Simulation summary

ordered MgGe₀.₅Si₀.₅N₂ in #7 was studied in PET-MAD-S 1.6+D3(BJ) (machine-learned potential) (remark: without LO-TO splitting), where its maximum zone-center phonon frequency (no LO-TO splitting) equals 892 cm⁻¹. Within SevenNet-l3i5 (machine-learned potential), ordered PbS₀.₅Se₀.₅ in #164 (remark: without LO-TO splitting) is found to have a maximum zone-center phonon frequency (no LO-TO splitting) of 166 cm⁻¹. Within rev-vdW-DF2, BN (boron nitride) in #187 (at a pressure of 1.5 GPa) (remark: without LO-TO splitting) is found to have a maximum zone-center phonon frequency (no LO-TO splitting) of 1353 cm⁻¹. Measurements on BN (hexagonal, AA' stacking, P63/mmc) at ambient pressure find a highest zone-centre phonon of 1367 cm⁻¹ (infrared spectroscopy). Within PET-OMat-S (machine-learned potential), an atomically thin sheet of GeSc₂Te₄ (remark: without LO-TO splitting) is found to have a maximum zone-center phonon frequency (no LO-TO splitting) of 246 cm⁻¹. An atomically thin sheet of AgBP₂S₆ was studied in MACE-MPA-0 (machine-learned potential) (remark: without LO-TO splitting), where its maximum zone-center phonon frequency (no LO-TO splitting) equals 632 cm⁻¹. ordered Sn₀.₅Si₀.₅O₂ in #65 (+6.75% [100]/[010] shear strain) was studied in GGA-PBEsol (remark: without LO-TO splitting), where its maximum zone-center phonon frequency (no LO-TO splitting) equals 820 cm⁻¹. Within PBE+D3(BJ), ordered In₀.₅Ga₀.₅N in #160 (remark: without LO-TO splitting) is found to have a maximum zone-center phonon frequency (no LO-TO splitting) of 632 cm⁻¹. ordered Cd₀.₅Zn₀.₅Se₀.₅Te₀.₅ in #25 ((100)-plane biaxial strain: -2.4%, cell clamped out of plane) was studied in GGA-PBE (remark: without LO-TO splitting), where its maximum zone-center phonon frequency (no LO-TO splitting) equals 189 cm⁻¹.